Computed values

## monoclinic Hf<sub>5</sub>N<sub>5</sub>O<sub>2</sub> (C2/m), -0.5% uniaxial strain parallel to [010]
vdW-DF2 results
mean atomic volume: 12.3 Å³ per atom

## LiIn (Fd-3m)
PET-OMat-S (machine-learned potential) results
mean atomic volume: 20.5 Å³ per atom
measured: volume 19.53 Å³/atom (diffraction)

## CsPbCl2Br (P4/mmm)
DFT (PBE) results
mean atomic volume: 40.2 Å³ per atom

## orthorhombic CdHgSeTe (Pmm2)
PET-OMat-S+D3(BJ) (machine-learned potential) results
mean atomic volume: 32.0 Å³ per atom

## tetragonal SnMgO<sub>2</sub> (P4mm), at 8 gigapascals
r²SCAN+D3(BJ) results
mean atomic volume: 14.2 Å³ per atom

## cubic LiMgAgSn (F-43m)
DFT (r2SCAN) results
mean atomic volume: 18.7 Å³ per atom

## hexagonal ErMn<sub>3</sub>CoC (P6/mmm)
DFT (PBE) results
mean atomic volume: 12.8 Å³ per atom

## rhombohedral CuZn (R-3m)
vdW-DF-cx results
mean atomic volume: 12.5 Å³ per atom
measured: CuZn (Pm-3m): volume 12.77 Å³/atom (diffraction)

## monoclinic PtIr<sub>2</sub>CoSi<sub>4</sub> (Pm)
DFT-LDA results
mean atomic volume: 13.5 Å³ per atom

## cubic WSe<sub>3</sub> (Pm-3m)
DFT (r2SCAN) results
mean atomic volume: 29.7 Å³ per atom

## rhombohedral CoFe (R-3m), +0.75% uniaxial strain parallel to [0001]
PET-OMat-S (machine-learned potential) results
mean atomic volume: 11.3 Å³ per atom
measured: unstrained CoFe (Pm-3m): volume 11.66 Å³/atom (diffraction)

## monoclinic Sc<sub>3</sub>GaAl<sub>2</sub>N<sub>6</sub> (Cm)
MACE-MPA-0 (machine-learned potential) results
mean atomic volume: 12.6 Å³ per atom

## cubic Fe (I-43m)
DFT (PBE) results
remark: doubtful
mean atomic volume: 12.0 Å³ per atom
measured: Fe (Im-3m): volume 11.76 Å³/atom (298 K, diffraction)

## CdZn2O3 (Cm)
DFT (PBEsol) results
mean atomic volume: 13.1 Å³ per atom

## monoclinic In<sub>4</sub>GaAlN<sub>6</sub> (Cm), -3.6% uniaxial strain parallel to [100]
DFT (PBEsol) results
mean atomic volume: 13.5 Å³ per atom

## monoclinic HfPtS<sub>4</sub> (P2/m), under biaxial strain of +0.8% in the (100) plane
PET-OMat-S+D3(BJ) (machine-learned potential) results
mean atomic volume: 20.0 Å³ per atom

## beta-Ge3N4 (P63/m)
PET-MAD-S 1.6 (machine-learned potential) results
mean atomic volume: 12.3 Å³ per atom

## Ta3SnS6 (P63/mcm)
DFT (PBE) results
mean atomic volume: 21.5 Å³ per atom

## rhombohedral BiTe<sub>3</sub> (R3m)
MACE-MPA-0 (machine-learned potential) results
mean atomic volume: 33.5 Å³ per atom

## AlN (P63/mmc), started as P63/mmc
DFT (PBEsol) results
mean atomic volume: 8.7 Å³ per atom
measured: AlN (P63mc): volume 10.43 Å³/atom (diffraction)

## Hf2ZrNb2N5 (I4mm)
DFT (PBE) results
mean atomic volume: 11.4 Å³ per atom

## Sr2CaRu3O9 (P4/mmm)
DFT (PBEsol) results
mean atomic volume: 11.8 Å³ per atom

## orthorhombic ordered PtGe<sub>0.25</sub>Si<sub>0.75</sub> (Cmc2<sub>1</sub>)
DFT (r2SCAN) results
mean atomic volume: 15.4 Å³ per atom

## Li2Ag4O3 (P-3m1), at 8 GPa
DFT (PBEsol) results
mean atomic volume: 11.4 Å³ per atom